Within r²SCAN-L, In4PAs2Sb (No. 115) is found to have a volume of 30 Å³/atom.

Within LDA, RbO3Br (No. 160) is found to have a volume of 16 Å³/atom.

Ta5Ag (No. 10) was studied in r²SCAN, where its volume equals 18 Å³/atom.

FeAlGa (No. 43) was studied in PBEsol, where its volume equals 13 Å³/atom.

Within HSE06+D3(BJ), TiTeSe2S2 (P-1) (+1.2% biaxial strain in the (100) plane) is found to have a volume of 22 Å³/atom.

Pb2Ge3C (No. 8) was studied in LDA, where its volume equals 24 Å³/atom.

Within r²SCAN, SrGaN (No. 129) (-3% uniaxial strain parallel to [100]) is found to have a volume of 18 Å³/atom.

BaSnF6 (No. 166) was studied in PBEsol, where its volume equals 15 Å³/atom.

Within HSE06, SnSiGe2 (No. 25) (-2.4% uniaxial strain parallel to [100]) is found to have a volume of 25 Å³/atom.

Within PET-OMat-S (machine-learned potential), HfTe (No. 187) (8 GPa) is found to have a volume of 22 Å³/atom.

BaLaAg2Zn2 (No. 164) was studied in r²SCAN+SOC, where its volume equals 26 Å³/atom.

TaZr2TiN4 (No. 65) was studied in MACE-MPA-0 (machine-learned potential), where its volume equals 11 Å³/atom.

Pt3InC (Pm-3m) was studied in WC, where its volume equals 15 Å³/atom.

Pb3Sn2Se4Te (No. 160) was studied in PBEsol, where its volume equals 28 Å³/atom.

SiP (No. 107) was studied in HSE06, where its volume equals 16 Å³/atom. Measurements on SiP (Cmc21) find a volume of 20.64 Å³/atom (293 K, diffraction).

Within r²SCAN+rVV10, SnGe4Se4Te (No. 160) is found to have a volume of 25 Å³/atom.

Within LDA, SrCuSi (P63/mmc) is found to have a volume of 21 Å³/atom.

Ta2NbWMo2 (No. 65) was studied in HSE06, where its volume equals 17 Å³/atom.

CrB-type YSi (-0.8% uniaxial strain parallel to [100]) was studied in r²SCAN, where its volume equals 22 Å³/atom.

Within HSE12s, WCu5 (C2/m) is found to have a volume of 13 Å³/atom.

Within PET-OMat-S (machine-learned potential), Sr2MnO2Cl2 (I4/mmm) (+1.6% uniaxial strain along [001]) is found to have a volume of 20 Å³/atom.

LaAgOSe (No. 129) was studied in SevenNet-l3i5 (machine-learned potential), where its volume equals 20 Å³/atom.

Within PET-MAD-S 1.6+D3(BJ) (machine-learned potential), In2AsBi (No. 122) is found to have a volume of 32 Å³/atom.

Ba3SrTa2O9 (P-3m1) was studied in MACE-MPA-0 (machine-learned potential), where its volume equals 16 Å³/atom. In the lab, Ba3SrTa2O9 (P63/mmc) shows a volume of 16.34 Å³/atom (diffraction).